crystal, symmetry, case, theory, remark, result, observed
Ba2CaSi6, P-3m1, -, DFT (r2SCAN), -, computed energy gap 0.00 eV, -
zinc-blende BP, F-43m, -, vdW-DF2, -, atomic volume 12.6 Å³ per atom, volume 11.68 Å³/atom (diffraction)
CuSbBr4, -, two-dimensional (2D) nanosheet, AM05, -, direction-averaged hole mass mh (harmonic mean) 1.067 m0, -
PtBrCl, Cc, -, rev-vdW-DF2, doubtful, direction-averaged hole mass mh (harmonic mean) 1.737 m0, -
Sr3Ti2RuO9, P4/mmm, -, DFT (r2SCAN), -, N(E) within ~0.4 eV of EF 0.104 states/eV per atom; spin polarisation of the electronic states near the Fermi level -53.35 %; maximum site-projected spin moment 1.106 μB, -
ordered W0.75Mo0.25Te2, P-6m2, -, DFT (LDA), -, me* 0.47 m0, -
Ga3LuO6, R3, -, PBE0@PBE, -, computed energy gap 5.11 eV, -
ordered Ta0.5Nb0.5Al3, C2/m, at a pressure of 8 GPa, rSCAN, -, N(E) within ~0.2 eV of EF 0.109 states/eV per atom, -
HfPt6Si6, P6/mmm, at a pressure of 2.5 GPa, DFT-PBEsol, -, volume change -1.234 %, -
CaCdF4, R-3m, "(10-10) plane strained biaxially by +2.25%, remaining dimensions unchanged", GLLB-SC, -, computed min. direct gap 7.861 eV, -
BaTeF6, Fdd2, uniaxial strain ∥ [010]: -1%, PET-OMat-S (machine-learned potential), -, atomic volume 17.2 Å³ per atom, unstrained BaTeF6 (Fdd2): volume 16.11 Å³/atom (diffraction)
MnHgS2, P-4m2, -, RPBE, not the ground state, magnetization M 1.25 μB/atom, -
AlPb2TaO6, Pmm2, cell parameters taken from ScPb2TaO6, HSEsol, -, computed energy gap 3.62 eV, -
Zr2CN, R-3m, +2% biaxial strain in the (0001) plane, DFT (LDA), -, N(E) within ~0.2 eV of EF 0.262 states/eV per atom; Fermi-surface average of vF 7.926 10⁵ m/s, -
PbZnTe2, P-4m2, -, SCAN, -, computed energy gap 0.30 eV, -
SnZn3Te4, P4/mmm, at 2 GPa, MACE-MPA-0 (machine-learned potential), -, atomic volume 25.3 Å³ per atom, -